First-principles data

cotunnite-type barium diiodide | r²SCAN+D3(BJ) | energy difference ΔE with respect to the P6̄2m phase: -2.03 meV per atom
W2MoO9 in P-3m1, +2.4% biaxial strain in the (0001) plane | DFT (LDA) (remark: doubtful: the gap is so narrow that the bands may be crossed or inverted) | calculated bandgap: 0.09 eV
SnMoN₂Br₂ in P6̄m2 | MACE-MPA-0 (machine-learned potential) | frequency of the lowest Γ-point optical mode (negative values denote imaginary frequencies): -287.0 cm-1
ordered NaCl₀.₅Br₀.₅ in R3̄m, +2% biaxial strain in the (10-10) plane | DFT-PBE | lattice constant c: 20.70 Å | ρ_calc: 2.603 g/cm^3 | average distance from each atom to its closest neighbor: 2.899 Å | smallest first-neighbour distance of bromine: 2.984 Å | longest Br–neighbour distance in the first coordination sphere: 3.012 Å | strain along the (101̄0) plane normal: -1.450 %
In₂Ga₃AlN₆ in P3m1 | DFT-PBEsol | harmonic mean of the directional hole effective masses: 0.442 m0
WNb₂VO₈ in Pm | DFT-PBEsol | ρ_calc: 6.876 g/cm^3 | average distance from each atom to its closest neighbor: 1.969 Å | a: 4.817 Å | lattice constant b: 2.854 Å | lattice constant c: 9.637 Å | β angle of the conventional unit cell: 90.72 °
Ga₃AlAs₂Sb₂ in R3m | DFT-PBEsol (remark: doubtful: it includes the strain energy of another functional's geometry) | formation energy per atom: -0.18 eV atom⁻¹
phenacite-type germanium(IV) nitride | BLYP (remark: doubtful) | harmonic mean of the directional hole effective masses: 5.958 m0
PdCo in P3̄m1, -2% biaxial strain in the (0001) plane | DFT-PBE (remark: not the ground state) | maximum local spin moment: 1.843 Bohr magnetons | E_strained − E_unstrained: 11.99 meV per atom | average in-plane normal stress (+ tensile, − compressive): -7.430 GPa; vs experiment: unstrained PdCo (phase not stated): ordered moment = 2 μB (for Co, neutron diffraction)
bcc elemental iron, +2% biaxial strain in the (001) plane, other dimensions held | PET-OMat-S (machine-learned potential) | E_strained − E_unstrained: 8.108 meV per atom | average in-plane normal stress (+ tensile, − compressive): 5.588 GPa
GeBi₂Sb₂Te₇ in P3m1 | DFT (LDA) (remark: doubtful: it includes the strain energy of another functional's geometry) | formation energy per atom: -0.13 eV atom⁻¹
ordered HgSe₀.₅Te₀.₅ in P3m1 | DFT-PBE | ρ_calc: 7.453 g/cm^3 | average distance from each atom to its closest neighbor: 2.760 Å | a: 4.570 Å | lattice constant c: 7.486 Å | average distance from the Hg site to its 4 nearest neighbors: 2.803 Å
Al₆N₃PAs₂ in Cm, -4.5% uniaxial strain along [001] | DFT-PBEsol | E_strained − E_unstrained: 11.94 meV per atom | axial stress under uniaxial loading (tensile positive): -5.415 GPa
In5ScN6 in P31m | PET-OMat-S+D3(BJ) (machine-learned potential) (remark: without LO-TO splitting) | highest Γ-point phonon frequency: 583 cm-1
trigonal elemental selenium, at 1 GPa | DFT-PBEsol | calculated E_g^dir: 0.312 eV; vs experiment: Se (P3221) at ambient pressure: smallest direct gap = 1.95 eV (at an unstated temperature)
Pb5MgS4Se2 in Amm2 | DFT (LDA) | harmonic mean of the directional hole effective masses: 0.240 m0
Ba₂TiSnO₆ in P4/mmm, at 9 GPa | DFT-r2SCAN (remark: doubtful) | harmonic mean of the directional hole effective masses: 1.435 m0
chalcopyrite In₀.₅Ga₀.₅P in I4̄2d, +1.5% biaxial strain in the (001) plane | GFN1-xTB (tight binding) | atomic volume: 24.4 Å³/atom
A-type yttrium(III) oxide | GW (G0W0 from PBE) | calculated E_g^dir: 5.800 eV; vs experiment: Y2O3 (Ia-3): band gap = 5.6 eV (approximate)
ordered AlP₀.₅As₀.₅ in P4̄m2, on the lattice of Ga2PAs | DFT-PBEsol | calculated E_g^dir: 1.306 eV
MgNiFe4O8 in R3m, -1.6% biaxial strain in the (0001) plane | BLYP (remark: not the ground state) | magnetic moment per atom: 1.31 μB/atom; vs experiment: MgNiFe4O8 (alloy, Fd-3m): saturation moment per atom = 0.2132 μB (nanostructure, 5 K, SQUID saturation magnetization)
ordered Sn₀.₁₂₅Si₀.₈₇₅ in Amm2 | PBEsol0 | calculated bandgap: 1.48 eV
SnSi5C6 in P3m1 | PET-OMat-S (machine-learned potential) | frequency of the lowest Γ-point optical mode (negative values denote imaginary frequencies): 95.90 cm-1
anatase hafnium dioxide in I4₁/amd | vdW-DF | frequency of the lowest Γ-point optical mode (negative values denote imaginary frequencies): 105.9 cm-1